Calculations on Mg3B2S6 (space group Pnnm) with PBE+D3(BJ) (remark: doubtful: it includes the strain energy of another functional's geometry) yield a formation enthalpy of -1.04 eV per atom. Calculations on Ca3Ag2AuPSb2 (space group Pm, monoclinic) with GGA-PBEsol yield a formation enthalpy of -0.77 eV per atom. Calculations on the Sn_Tl defect in BaMg2Tl (space group Fm-3m, cubic) (1 in 8) with r²SCAN yield an a of 7.703 angstrom, an avg. dopant–NN distance (8 neighbors) of 3.364 angstrom and a ΔV/V (per-atom volumes) of -0.433 %. Calculations on Ba2SrZr3O9 (space group P-3m1, trigonal) with MACE-MPA-0 (machine-learned potential) yield a G_VRH of 84.45 GPa, a polycrystalline Young's modulus (Hill) of 213.7 GPa, a maximum phonon frequency at Γ (simulation cell) of 762.0 cm⁻¹, a ΔE_mix vs. Pm-3m BaZrO3 and Pm-3m SrZrO3 of 1.362 meV/atom, a VRH Poisson's ratio of 0.265 and a longitudinal wave speed cL in a polycrystal of 6.822 km s⁻¹. With DFT-LDA, we obtain for the ordered Hg0.5Zn0.5Te (11-20) surface (space group R3m, rhombohedral) (6.6 Å film) a ⟨dNN⟩ of 2.618 angstrom, a film thickness (nucleus to nucleus) of 4.968 angstrom and a minimum distance between any two atoms of 2.559 angstrom. With GGA-PBEsol, we obtain for a two-dimensional structure of ZrPt3Se8 a calculated energy band gap of 0.46 eV. With MEAM (force field), we obtain for the Pd3Cu (1 0 0) surface (space group I4/mmm, tetragonal) (7.6 Å film) a surface energy of 1.65 J/m². Calculations on ordered Al0.25Ga0.75Sb0.25As0.75 (space group R3m, rhombohedral) with GFN1-xTB (tight binding) yield a volume of 24.6 A^3/atom. Calculations on Cs4F2ICl (space group P4/m) with SevenNet-l3i5 (machine-learned potential) (remark: doubtful: the cell and its end members may not have kept one structure) yield a ΔE_mix vs. P4/mbm Cs2FI and P4/mbm Cs2FCl of 7.186 meV/atom. Calculations on black As with PBE+D3(BJ) yield an a of 3.735 angstrom, a cell length b of 10.82 angstrom and a cell length c of 4.304 angstrom. Experimentally, As (Cmce) has a = 3.63, b = 10.96, c = 4.45 Å (diffraction, on the paper's own axes). Calculations on a (111)-oriented slab of Fe3Pt (about 11 Å thick) with GGA-PBEsol yield an a of 5.185 angstrom, a ⟨dNN⟩ of 2.577 angstrom and a thickness t measured between outermost atomic centres of 8.509 angstrom. Calculations on the H_i^× defect in Rb2MnS2 (space group Ibam, orthorhombic) (30-atom cell, from the pure elements) with PET-OMat-S (machine-learned potential) (remark: not the ground state) yield an E_f of 0.85 eV. Calculations on the O_i^× defect in Na6HgSb (space group P-6m2, hexagonal) (24-atom cell) with GGA-PBE yield an electronic density of states near the Fermi level (within about 0.4 eV) of 0.328 states/eV per atom. Calculations on ordered TaTeSe0.5S0.5 (space group P3m1, trigonal) with rev-vdW-DF2 yield a volume of 24.1 A^3/atom. Calculations on C substituting for N (site 4 of 4) in GeSi2N4 (space group R3m) (1 in 16) with PBEsol+D3(BJ) yield a calculated widest DOS gap near the Fermi level EF of 1.644 eV and a calculated E_gap (HOMO-LUMO) of 0.000 eV. With GGA-PBE, we obtain for KNaZn2F6 (space group Fm-3m) a bulk modulus K of 72 GPa. Calculations on the Sc_Nb defect in ordered NbW0.5Mo0.5 (space group P2/m, monoclinic) (6.25% Sc) with GGA-PBE yield an electronic density of states near the Fermi level (within about 0.4 eV) of 0.766 states/eV per atom. With GGA-PBEsol, we obtain for Ti2TaAl3 (space group Pmmm) (remark: without LO-TO splitting) a maximum zone-center phonon frequency (no LO-TO splitting) of 327 cm⁻¹. With GGA-PBEsol, we obtain for the ordered NiGe0.5Si0.5 (1 1 0) surface (space group Pmm2, orthorhombic) (6.9 Å film) a WF of 4.66 eV. With GGA-PBE, we obtain for the (010) surface of Ga4AlAs5 (space group Cm) (6.1 Å film) an ionization potential (IP) of 5.10 eV. Calculations on Sr2TiSnO6 (space group I4/m, tetragonal) with SCAN yield a calculated energy band gap of 3.47 eV. With GGA-PBEsol, we obtain for HfGe2SiO8 (space group P2/m) a volume of 9.7 A^3/atom. Calculations on the Sb_Si defect (4-fold site) in ordered Ge0.5Si2.5N4 (space group R-3m, rhombohedral) (1 in 20) with GGA-PBE yield a cell spin magnetic moment of 0.926 Bohr magnetons and a largest local magnetic moment (spin contribution) of 0.190 Bohr magnetons. With GGA-PBE, we obtain for the Ti_Zr defect (site 1 of 2) in Zr4WC5 (space group R-3m, rhombohedral) (1 in 16) an electronic density of states near the Fermi level (within about 0.4 eV) of 0.240 states/eV per atom.